MgV₂O₄ (I4₁/amd) by r2SCAN => largest spin moment on one atom 1.559 μB; vs observed: ordered moment = 0.7 μB (for V, neutron diffraction)
Sc3BiS6 (P21/m), (010) surface, 5.6 Å film by HSE06 => mean distance to the nearest neighbour 2.454 Å, distance between the film's outermost nuclei 6.920 Å, shortest distance between two atoms 2.368 Å
MnNiSn (F-43m), (110) surface, 10.2 Å film by SevenNet-0 (machine-learned potential) => surface energy 1.10 J/m2
WMoGe₄ (Cmmm) by PBEsol+DMFT => largest lasting moment of a d shell in the paramagnet 0.000 μB, largest instantaneous moment of a d shell 1.708 μB, mass enhancement of the quasiparticles 1.039